Simulation summary

In experiments on SnCs2Cl6 (Fm-3m), the optical gap is 4.89 eV (powder, diffuse reflectance). We ran AM05 on vacancy-ordered double perovskite SnCs2Cl6 and found that its calculated VBM–CBM gap is 2.48 eV. When orthorhombic BaBr2 in Pnma is calculated with GGA-PBEsol, the calculated VBM–CBM gap is 4.12 eV. In experiments on unstrained CaO (rock-salt, Fm-3m), the band gap is 7.09 eV. When CaO (+1.6% [111] uniaxial strain, lateral dimensions fixed) is calculated with GW (G0W0@PBE), the calculated VBM–CBM gap is 5.93 eV. When SnLi8O6 in R-3 is calculated with GGA-PBEsol, the calculated VBM–CBM gap is 4.04 eV. We ran r2SCAN+rVV10 on B2NP in Amm2 (-4.5% [100] uniaxial strain, lateral dimensions fixed) and found that its calculated VBM–CBM gap is 0.00 eV. In experiments on Mg2Ge (Fm-3m) at ambient pressure, the band gap is 0.54 eV (polycrystal). When cubic Mg2Ge (external pressure of 3 GPa) is calculated with LDA (VWN) (remark: doubtful: the gap is so narrow that the bands may be crossed or inverted), the calculated VBM–CBM gap is 0.09 eV. In the lab, unstrained ZnO (hexagonal, P63mc) shows a band gap of 3.3 eV. We ran PBE0@PBE on ZnO (+1.5% (0001) biaxial strain) and found that its calculated VBM–CBM gap is 3.33 eV. In the lab, PtCs2Br6 (Fm-3m) shows an optical gap of 1.88 eV (powder). We ran HSE06@PBE on vacancy-ordered double perovskite PtCs2Br6 and found that its calculated VBM–CBM gap is 2.37 eV. When ordered K0.75Na0.25H in Pm-3m is calculated with r²SCAN, the calculated VBM–CBM gap is 2.68 eV. In experiments on Mg2GeO4 (spinel, Fd-3m), the optical gap is 5.1 eV (film, spectroscopic ellipsometry). We ran HSE06@PBE on Mg2GeO4 in Fd-3m (+2.25% biaxial strain in the (001) plane, other dimensions held) and found that its calculated VBM–CBM gap is 4.76 eV. When ordered Ga0.5Al0.5N in P4/mmm (-1.2% (001) biaxial strain) is calculated with HSE06@PBE, the calculated VBM–CBM gap is 2.42 eV. When LiI (Fm-3m) is measured, the band gap is 6.0 eV. We ran HSE on B2 LiI and found that its calculated VBM–CBM gap is 3.03 eV.